DFT results

Compound	Symmetry	System	Method	Remark	Result	experiment
Mg2SnTe3	Immm	-	DFT-PBEsol	without LO-TO splitting	highest zone-center phonon frequency 205 cm-1	-
rhombohedral GdYBi2	R-3m	keeping the GdYSb2 lattice	DFT-PBEsol	-	theoretical band gap 0.00 eV	-
orthorhombic Fe2Tl	Cmmm	-	DFT-PBE	not the ground state	density of states within about 0.4 eV of the Fermi level 0.735 states/eV per atom; largest spin moment on one atom 2.524 μB	-
monoclinic Y4AlN5	C2/m	keeping the Sc4AlN5 lattice	DFT-PBE	-	mean distance to the nearest neighbour 2.165 Å; mean distance from the Y site to its 6 nearest neighbours 2.258 Å	-
tetragonal CdCl2	P4_2/mnm	-	DFT-r2SCAN	-	theoretical band gap 3.13 eV	CdCl2 (phase not stated): band gap 6.7 eV (35 K, approximate, onset of interband transition above exciton peak, reflectance)
alpha-quartz SiO2	P3221	-2.4% uniaxial strain along [0001]	PBE+D3	-	volume 12.4 Å³/atom	unstrained SiO2 (P3221): volume 12.58 Å³/atom (298 K, diffraction)
Al3PAsSb	Cm	-	DFT-PBEsol	-	shortest distance from As to its first shell of neighbours 2.462 Å; longest distance from As to its first shell of neighbours 2.475 Å	-
V3As2Se3	P-62m	-	PET-OMat-S (machine-learned potential)	not the ground state; without LO-TO splitting	highest zone-center phonon frequency 298 cm-1	-